Simulation summary

Calculations on La2Fe2O3S2 (space group I4/mmm) (opposite spins on successive (101) layers) with DFT (PBEsol) yield a density of states within about 0.2 eV of the Fermi level of 0.691 states/eV per atom, a largest spin moment on one atom of 2.973 μB and an energy relative to the ferromagnetic start of 31.43 meV per Fe atom. When La2Fe2O3S2 (anti-Sr2MnO2Mn2Sb2 type, tetragonal, I4/mmm) is measured, the ordered moment is 3.3 μB (for Fe, 1.8 K, neutron powder diffraction).
With optPBE-vdW, we obtain for PtPdCdIn (space group Pmmm) a volume of 18 Å³/atom.
Calculations on ScMnPd4 (space group F-43m) with rMS-RPBEl yield a density of states within about 0.2 eV of the Fermi level of 0.510 states/eV per atom, a spin polarisation near the Fermi level of -20.78 % and a largest spin moment on one atom of 4.335 μB.
Calculations on dinickel orthosilicate spinel (-1% strain applied along the [111] axis) with DFT (PBEsol) yield a mean electron effective mass of 1.05 m_e.
With DFT (r2SCAN), we obtain for trihafnium tetranitride (space group Pnma) a volume of 12 Å³/atom. Measurements on Hf3N4 (I-43d) find a volume of 10.75 Å³/atom (diffraction).
With DFT (PBEsol), we obtain for BaAl2ZrO6 (space group I-42m) a volume of 11 Å³/atom.
With DFT-LDA, we obtain for GaAlBP3 (space group Cm) (remark: doubtful: it includes the strain energy of another functional's geometry) a formation energy of -0.3 eV/atom.
With hybrid DFT (HSE06), we obtain for rhombohedral BiAlO3 (space group R3c) (+2% biaxial strain in the (10-10) plane, other dimensions held) a mean distance to the nearest neighbour of 1.943 Å, a shortest distance from Bi to its first shell of neighbours of 2.228 Å and a longest distance from Bi to its first shell of neighbours of 2.661 Å.